DFT results

1. chalcopyrite cadmium silicon diarsenide (I-42d): r²SCAN (remark: on the structure from r²SCAN, of the electrons alone, at long wavelengths) birefringence 0.0108
2. NbS2Cl2 (C2/m): LAK formation energy -1.30 eV per atom
3. B19 TiPt (Pmma): r²SCAN, corrected for spin-orbit coupling formation energy -0.99 eV per atom
4. tetragonal Rb2Cu2TiS4 (P42/mcm): rev-vdW-DF2 volume 22.7 Å³ per atom; vs measured: volume 22.95 Å³/atom (153 K, diffraction)
5. hexagonal titanium diboride: PET-OMat (a learned potential that was trained on PBE), at its own relaxed structure and not DFT's formation energy -1.04 eV per atom; vs measured: formation enthalpy -292.9 kJ/mol (298 K)
6. orthorhombic aluminium tungstate (Pbcn): optB88-vdW (remark: without LO-TO splitting) highest zone-center phonon 1028 cm⁻¹
7. Mg3Cd (P63/mmc): revPBE formation energy -0.07 eV per atom; vs measured: formation enthalpy -22.6 kJ/mol for Mg3Cd, or -0.0586 eV/atom (298 K)
8. cubic columbium carbide: HSEsol volume 10.9 Å³ per atom; vs measured: volume 11.16 Å³/atom (diffraction)
9. cubic thorium monosulphide (Fm-3m): B3LYP volume 24.1 Å³ per atom; vs measured: volume 22.93 Å³/atom (diffraction)
10. β-Ge3N4 (P63/m): r²SCANh lattice constant a 8.021 Å, lattice constant c 3.072 Å; vs measured: a = 8.038, c = 3.074 Å (powder)
11. LiYF4 (I41/a): HSEsol Debye temperature 434 K
12. MoSi2-type Hf2Cu: PBE volume 18.8 Å³ per atom; vs measured: volume 18.64 Å³/atom (diffraction)
13. monoclinic Li2In2GeSe6 (Cc): r²SCAN volume 26.5 Å³ per atom; vs measured: volume 25.68 Å³/atom (296 K, diffraction)
14. tetragonal silver indium disulfide: vdW-DF-cx volume 24.2 Å³ per atom; vs measured: volume 24.16 Å³/atom (diffraction)
15. chalcopyrite zinc germanium diarsenide, r2SCAN-optimized structure: G0W0@r²SCAN, plus r²SCAN's shift by spin-orbit coupling computed band gap 0.95 eV; vs measured: band gap 1.15 eV
16. double perovskite barium magnesium tungstate: RPBE electronic permittivity 4.44
17. wurtzite CdSe (P63mc): LAK (remark: without LO-TO splitting) highest zone-center phonon 180 cm⁻¹
18. Heusler Cu2NiSn: MS2 magnetic moment 0.00 μB per atom
19. kyawthuite (BiSbO4) (C2/c): r²SCANh (remark: the highest polar mode's) TO phonon at Γ 723 cm⁻¹
20. pyrite-type rhodium diselenide: PBE+D3 volume 18.1 Å³ per atom; vs measured: volume 17.84 Å³/atom (diffraction)
21. rocksalt rubidium chloride (Fm-3m): revPBE+D3 (remark: without LO-TO splitting) highest zone-center phonon 109 cm⁻¹; vs measured: RbCl (Fm-3m): highest zone-centre phonon 118 cm⁻¹ (film, far-infrared transmission)
22. orthorhombic Sr4V2O4(Se2O5)(SeO3)4 (Fdd2), r2SCAN-optimized structure: mTASK computed least direct gap 3.52 eV; vs measured: band gap 2.66 eV (powder, UV-vis diffuse reflectance)
23. Eu (Im-3m): PBEsol volume 38.0 Å³ per atom
24. trigonal Ba3Bi2TeO9 (P-3c1): HSE06, corrected for spin-orbit coupling computed band gap 2.25 eV